Simulation summary

Calculations on a Ga$_\text{Rh}^{0}$ center in GaCuRhTa (space group F$\bar{4}$3m, #216) (32-atom supercell, elemental reference states) with r²SCAN (remark: doubtful) yield a formation energy E$_{f}$ of 2.95 eV.
Calculations on a C$_\text{B}$ center in RhIr$_{4}$Y$_{2}$B$_{4}$ (space group Fmmm, #69) (C doping level: 8.33%) with BLYP (remark: doubtful: the average over energy may be far from the value at the Fermi level itself, and can even change the other way) yield a D(E) averaged from about 0.4 eV below to about 0.4 eV above E$_{F}$ of 0.305 states/eV per atom.
Calculations on the (110) facet of Au$_{2}$IrMg$_{3}$ (space group P4/mmm, #123) (8.8 Å thick layer) with r²SCAN+SOC (remark: doubtful) yield a D(E) averaged from about 0.2 eV below to about 0.2 eV above E$_{F}$ of 0.437 states/eV per atom.
With r²SCAN, we obtain for P substituting for Si (site 5 of 5) in Ti3Si5C8 (space group Cm) (1 in 10) a ΔE$_{sub}$ of 1.00 eV.
With HSE06+SOC, we obtain for Se substituting for I (site 1 of 2) in NbBr2I2 (space group Immm) (1 in 16) a computed largest energy gap near the Fermi level of 1.324 eV, a computed HOMO-LUMO gap of 1.324 eV, a net magnetic moment of the simulation cell (spin only) of 0.996 μB, a maximum spin magnetic moment on a single atom of 0.404 μB and a largest single-atom μ$_{orb}$ (magnitude) of 0.008 μB.
With r²SCAN+SOC, we obtain for the (001) surface of Ti5Se4 (space group I4/m) (6.9 Å film) (remark: doubtful: it includes the strain energy of another functional's geometry) a surface formation energy of 1.35 J/m².
Calculations on a neutral O vacancy (4-fold site) in BaTa2O6 (space group P4/mmm) (36-atom cell) with DD-r²SCANH (remark: doubtful: the moment doesn't fit the electron count, so bands are partly filled on this k-mesh) yield a computed largest energy gap near the Fermi level of 2.033 eV, a computed HOMO-LUMO gap of 0.000 eV, a net magnetic moment of the simulation cell (spin only) of 1 μB and a maximum spin magnetic moment on a single atom of 0.151 μB. Measurements on undoped BaTa2O6 (orthorhombic) find a band gap of 4.1 eV.
Calculations on PtSn4-type Sn$_{4}$Ir with HISS yield a computed bandgap of 0.00 eV. Experiment gives Sn4Ir (I41/acd) a band gap of 0 eV (a metal, no gap).
With r²SCAN, we obtain for Pd substituting for Rh in RhSn2 (space group I4/mcm) (1 in 8) a ΔE$_{sub}$ of 0.22 eV.
With r²SCAN, we obtain for the (0001) facet of Au$_{3}$Mn (space group P6$_{3}$/mmc, #194) (9.4 Å thick layer) (remark: not the ground state) a maximum spin magnetic moment on a single atom of 4.531 μB.
With GGA-PBEsol, we obtain for the (100) facet of AlTaB (space group Cmcm, #63) (8.2 Å thick layer) a vacuum work function of 4.51 eV.
Calculations on Ag$_{3}$Rb$_{2}$KO$_{6}$ (space group P2/m, #10) with r²SCAN-L yield a formation energy from the elements of -0.79 eV/atom.
With r²SCAN+SOC, we obtain for a Sn$_\text{Zn}^{0}$ center in Sn$_{2}$Zn$_{2}$CaBa (space group P$\bar{3}$m1, #164) (24-atom simulation cell) a D(E) averaged from about 0.4 eV below to about 0.4 eV above E$_{F}$ of 0.225 states/eV per atom.
Calculations on a V$_\text{As}^{0}$ center (site 3 of 3) in Ga$_{6}$NP$_{2}$As$_{3}$ (space group C2, #5) (36-atom supercell, elemental reference states) with r²SCAN yield a formation energy E$_{f}$ of 3.14 eV.
With r²SCAN, we obtain for a Zn$_\text{Al}$ center in AlNiHf$_{4}$ (space group I422, #97) (substituted fraction x = 1/4) a lattice parameter a of 6.667 Å, a length of lattice vector c of 5.051 Å, an average nearest-neighbor distance at the 2-coordinate dopant site of 2.524 Å and a ΔV/V (per-atom volumes) of -0.528 %.
Calculations on the (11$\bar{2}$0) facet of PtLuP (space group P$\bar{6}$m2, #187) (10.1 Å thick layer) with HSE12s+SOC yield a vacuum work function of 4.29 eV.